Experimentally, CuSeO4 (phase not stated) has a formation enthalpy of -480.33 kJ/mol (single crystal, 298 K, solution calorimetry). We ran PBEsol on CuSeO4 (Cmcm) and found that its ΔE_f is -0.59 eV/atom.
When Hf2PbSrS6 (Amm2) is calculated with PBE, the directionally averaged hole effective mass (harmonic mean) is 0.413 m₀.
Experiment gives Cu3AsS4 (Pmn21) a band gap of 1.24 eV. When enargite Cu3AsS4 is calculated with r²SCAN, the theoretical energy band gap is 0.00 eV.
When a two-dimensional (2D) nanosheet of ordered Ge0.5Sn0.5SSe (in-plane ε_xx = ε_yy = +2.4%) is calculated with r²SCAN, the strain energy per atom is 12.45 meV atom⁻¹ and the mean in-plane 2D stress (positive = tensile) is 2.161 N/m.
When Sn2CuPt (P-3m1) (+0.8% biaxial strain parallel to (0001)) is calculated with PBEsol, the a is 4.162 Å, the unit-cell edge length c is 5.176 Å, the crystal density is 10.61 g/cc, the ⟨d_NN⟩ is 2.658 Å, the minimum first-shell coordination distance d_min of Cu is 2.588 Å and the d_max from Cu to its first coordination shell is 2.727 Å.
When Pb2HfNbO6 (P4/mmm) (at 9 GPa) is calculated with PET-OMat-S (machine-learned potential), the cell volume per atom is 13.5 A^3/atom.
When Al4NPSb2 (R3m) is calculated with PBE, the ΔE_f is -0.19 eV/atom.
We ran PBE+D3(BJ) on ordered PbSi0.5Ge0.5N2 (P3m1) (+2% biaxial strain parallel to (0001)) and found that its cell volume per atom is 16.3 A^3/atom.
When ordered W0.5Mo0.5SSe (Cm) (uniaxially strained by +0.8% along [010]) is calculated with PET-MAD-S 1.6+D3(BJ) (machine-learned potential), the strain energy per atom is 0.681 meV atom⁻¹ and the uniaxial stress σ (positive in tension) is 1.480 GPa.
We ran MACE-MPA-0 (machine-learned potential) on BaSrSb4O12 (P2/m) and found that its bulk elastic modulus is 85 GPa.
Experiment gives FeBiO3 (perovskite) a saturation moment per atom of 0.01 μB (in a saturating field, 5 K, weak ferromagnetism of canted antiferromagnet, epitaxial film, SQUID magnetometry). We ran PBE on FeBiO3 (R3c) (ferromagnetic) and found that its total magnetic moment per atom is 0.64 Bohr magnetons per atom.
We ran SevenNet-l3i5 (machine-learned potential) on ordered Cd2Ge0.5Si0.5O4 (P3m1) and found that its frequency of the lowest Γ-point optical mode (negative values denote imaginary frequencies) is 27.41 cm-1.
When Zr2NiCu2F14 (C2/m) is calculated with PBE+U, the a is 8.985 Å, the unit-cell parameter b is 6.452 Å, the unit-cell edge length c is 9.143 Å and the lattice parameter β (conventional cell) is 92.80 °.
When ordered Na0.5Li0.5TaO2 (P-3m1) (-0.8% biaxial strain parallel to (0001)) is calculated with PBE, the out-of-plane strain normal to (0001) is 0.310 %.
When ordered Hf0.25Ti0.75N (Cmmm) (ε_biax = +3% in the (100) plane, all other strains zero) is calculated with TPSS, the theoretical energy band gap is 0.00 eV.
We ran r²SCAN+rVV10 on ordered Cd0.5Zn0.5O (P4mm) (lattice parameters set to CdSnO2 values) and found that its theoretical energy band gap is 0.00 eV.
When GaTlSeTe (Cm) is calculated with HSE06, the theoretical min. direct gap is 0.569 eV.
When Zn3Pt2 (P63/mmc) is calculated with PBEsol, the density of states within about 0.2 eV of the Fermi energy is 0.345 states/eV per atom.
When Co2AlBi (P21) is calculated with PBE, the a is 4.902 Å, the unit-cell parameter b is 4.964 Å, the unit-cell edge length c is 4.987 Å, the crystal density is 9.684 g/cc, the ⟨d_NN⟩ is 2.483 Å and the lattice parameter β (conventional cell) is 90.85 °.
Experimentally, P3N5 (Imm2) has a = 2.613, b = 12.872, c = 4.4 Å (diffraction, on the paper's own axes) and a density of 3.65 g/cm³ (γ). We ran PBEsol on γ-P3N5 (Imm2) and found that its a is 2.618 Å, its unit-cell parameter b is 12.91 Å, its unit-cell edge length c is 4.410 Å, its crystal density is 3.630 g/cc, its ⟨d_NN⟩ is 1.667 Å and its minimum first-shell coordination distance d_min of P is 1.581 Å.
In experiments on GeTe (Fm-3m), the volume is 27.27 Å³/atom (diffraction). When cubic GeTe (Fm-3m) is calculated with r²SCAN, the cell volume per atom is 26.4 A^3/atom.
We ran B3LYP on ordered W0.5Mo0.5S0.5Se1.5 (P3m1) and found that its theoretical min. direct gap is 1.883 eV.
We ran PET-OMat-S (machine-learned potential) on Al7PAs6 (Imm2) (-0.5% biaxial strain in the (001) plane) and found that its cell volume per atom is 23.0 A^3/atom.
We ran PBE on Hf2LaNaO6 (Fm-3m) and found that its theoretical min. direct gap is 2.696 eV.